Calculated properties

When Zn2TaN3 (P-3m1) is calculated with HSE06+D3, the theoretical smallest direct band-gap energy Eg,dir is 1.38 eV, the volumetric mass density is 8.63 g/cm3 and the decomposition energy ΔEd (compound minus competing phases) is 78 meV atom⁻¹.
When Cu: the Cu(100) surface with 1 O and 1 H added, structure 65b68d is calculated with r2SCAN, the E − E_initial is -0.93 eV.
We ran PBEsol on rhodium containing trace hafnium at 800 °C under an applied −0.8 GPa (remark: positive pressure is hydrostatic tension) and found that its vacancy–solute binding energy is 0.130 eV, its activation barrier for impurity exchange with a neighbouring vacancy is 1.04 eV and its solute relaxation volume is 5.49 Å^3.
We ran vdW-DF-cx on triclinic Br7Hf2 (P-1) (spin-restricted) and found that its average volume per atom is 30.8 Å³ per atom.
When triclinic Al3FeZr4 (P1) is calculated with r2SCAN, the average volume per atom is 19.2 Å³ per atom.
When H2N–Si(CH2)–NH–Si–H dimers at +1.5% strain is calculated with PBE, the strain and steric energy is 1.12 eV per dimer and the E_ion is 3.61 eV.
When Tl2AlSe2Br (Cmme) is calculated with HSE06+D3, the theoretical smallest direct band-gap energy Eg,dir is 2.31 eV and the volumetric mass density is 6.20 g/cm3.
When CsCl-type MgTl is calculated with PBEsol, the average volume per atom is 23.7 Å³ per atom. In the lab, it shows a volume of 23.88 Å³/atom (diffraction).
We ran r²SCAN+rVV10 on the (001) surface of monoclinic ClHOPb (C2/m) and found that its surface energy σ is 0.25 J/m².
When the (010) surface of orthorhombic CaLiP4Ru4 (Cmmm) is calculated with RPBE, the RPBE molecular adsorption energy of N2 is -0.27 eV and the DFT-RPBE energy of side-by-side N2 dissociation products is 0.63 eV.
We ran Quantum ESPRESSO (ultrasoft) on osmium with successive overlayers of Co2, Re1 and Ag1 (strain +0.5%) and found that its work function W is 4.78 eV and its ideal work of separation of the cap layer is 6.27 J/m².
When Li2PdCl6 (C2/m) is calculated with vdW-DF-cx, the net magnetization is 0.00 μB per atom.
We ran r2SCAN on the (11-20) surface of hexagonal H2Pd2Pr (P6/mmm) and found that its surface energy σ is 0.99 J/m².
We ran r2SCAN on orthorhombic CuS3Ta (Pnma) and found that its E_f is -0.92 eV/atom.
When Ge with 10% Si, doped with 10^19.55 cm⁻³ Ga, grown at 650 °C is calculated with VASP (PBEsol) (remark: an upper limit), the compensating charge density (log10 of the value in cm⁻³) is 12.
When triclinic Ge13Hf8Te3 (P-1) is calculated with r2SCAN, the average volume per atom is 19.2 Å³ per atom.
When tetragonal CuErSb2 (P4/nmm) is calculated with r2SCAN, the E_f is -0.65 eV/atom.
We ran VASP (PBEsol) on ZnTe–MgTe alloy (3% MgTe) doped with Li to 10^15.5 cm⁻³, grown at 800 °C, anion share 0.55 and a hydrogen partial pressure of 10^0 bar, with a post-growth anneal at 450 °C and found that its log₁₀ of the valence-band hole concentration in cm⁻³ is 18.29.
We ran HSE06 defect energies in mass action on aluminum-doped 4H-SiC with a doping concentration of 10^18.25 cm⁻³, annealed at 1200 °C after growth at 1300 °C, an anion share of 1 and a hydrogen pressure of 10^−1 bar (remark: hydrogen from H2 or its compound with the anion, whichever gives it the lower chemical potential) and found that its log₁₀ of the valence-band hole concentration in cm⁻³ is 17.23, its compensating charge density (log10 of the value in cm⁻³) is 12.58 and its chemical-potential supersaturation is -0.344 eV.
When CaNiSiH (P4/nmm) is calculated with r²SCAN+rVV10, the E_f is -0.59 eV/atom.
When K3Bi7Se12 (P-3) is calculated with r²SCAN+rVV10, the average volume per atom is 33.2 Å³ per atom.
We ran PBE on tetragonal OsSiSr (P4/nmm) and found that its average volume per atom is 24.6 Å³ per atom.
We ran r2SCAN on interstitial H in ReAl12 (Im-3) and found that its H binding energy (one added atom) is -0.62 eV, its relaxation volume Ω_rel of an interstitial hydrogen atom is 2.6 Å^3 and its change in total cell magnetisation on addition of one hydrogen atom is 0.00 Bohr magnetons.
When silicon-doped GaSb with a dopant concentration of 10^20.38 cm⁻³, grown at 700 °C and anion share 0 is calculated with HSE (33% exact exchange) defect energies in mass action, the log₁₀ of the valence-band hole concentration in cm⁻³ is 20.31 and the chemical-potential supersaturation is 0.253 eV.